Calculations on ilmenite CdSnO3 with PET-MAD-S 1.6 (machine-learned potential) yield a C44 of 36.18 GPa, a Poisson's ratio (Hill) of 0.353, a polycrystalline longitudinal elastic wave velocity vl of 5.535 km s⁻¹, a shear sound speed (polycrystalline) of 2.641 km s⁻¹ and a Debye temperature derived from elastic moduli of 376.1 K. In the lab, CdSnO3 (perovskite structure, Pnma) shows a longitudinal speed of sound of 6.33 km/s (polycrystal) and a transverse speed of sound of 3.38 km/s (polycrystal).

Calculations on hexagonal ScPd6In2 (P-62m, #189) with DFT-HSE06 yield a formation energy from the elements of -0.77 eV/atom.

With DFT-HSE06, we obtain for trigonal Mg4Nb2O9 (P321, #150) (P321-ordered, unlike-pair fraction 50%) a mean atomic volume of 11.1 Å3/atom. Measurements on Mg4Nb2O9 (P-3c1) find a volume of 10.79 Å³/atom (diffraction).

Calculations on monoclinic SrCd2YTe4 (P2/m, #10) with r2SCAN-L (remark: doubtful: the average over energy may be far from the value at the Fermi level itself, and can even change the other way) yield a DOS near EF (about ±0.4 eV) of 0.372 states/eV per atom.

Calculations on triclinic C10H12As2O4 (P-1, #2) with r2SCAN+D3(BJ) (remark: doubtful) yield a reciprocal of the direction-averaged inverse hole effective mass of 3.783 m0.

Calculations on cubic K2ZrTaO6 (Fm-3m, #225) with N12 yield an incompressibility of 168 GPa.

Calculations on orthorhombic CaAg2AlSe4 (I222, #23) with PET-OMat-S (machine-learned potential) (remark: without LO-TO splitting) yield a highest phonon wavenumber at q = 0 (without LO–TO splitting) of 342 cm⁻¹.

With SevenNet-0 (machine-learned potential), we obtain for tetragonal NbCo2Pt (P4/mmm, #123) (remark: without LO-TO splitting) a highest phonon wavenumber at q = 0 (without LO–TO splitting) of 210 cm⁻¹.

With DFT (LDA), we obtain for rhombohedral Al7P2AsSb4 (R3m, #160) a theoretical band gap of 0.29 eV.

Calculations on trigonal TiSn4C5 (P3m1, #156) with DFT-r2SCAN yield a formation energy from the elements of 0.51 eV/atom.

Calculations on Y2CoNi4Si3 (P-4m2) with DFT-PBEsol yield a DOS near EF (about ±0.2 eV) of 0.826 states/eV per atom, a spin polarization near EF of -21.05 %, a maximum site-projected spin moment of 1.493 μ_B, an E_MCA (positive: easy axis, negative: easy plane) of -0.041 meV atom⁻¹, a Ku of -0.456 MJ/m³ and an orbital moment of the most magnetic element of 0.101 μ_B.

With DFT-r2SCAN, we obtain for monoclinic ordered Mg0.5Zn0.25Hg0.25S0.25Se0.75 (Pm, #6) a mean atomic volume of 25.2 Å3/atom.

Calculations on TiTaV2C4 (C2/m) with DFT-PBEsol yield a formation energy from the elements of -0.66 eV/atom.

With DFT-HSE06, we obtain for tetragonal Ir3CuAl4 (I4/mmm, #139) (I4/mmm-ordered, unlike-pair fraction 42%) (remark: doubtful: it includes the strain energy of another functional's geometry) a formation energy from the elements of -0.93 eV/atom.

Calculations on VMo2 (I4/mmm) with GW (G₀W₀@PBEsol) yield a DOS near EF (about ±0.2 eV) of 0.426 states/eV per atom and an average Fermi velocity of 7.117 10⁵ m/s.

With DFT-PBEsol, we obtain for α-NiMoO4 (+2.4% (100) biaxial strain) a CBM effective mass of 1.95 m0.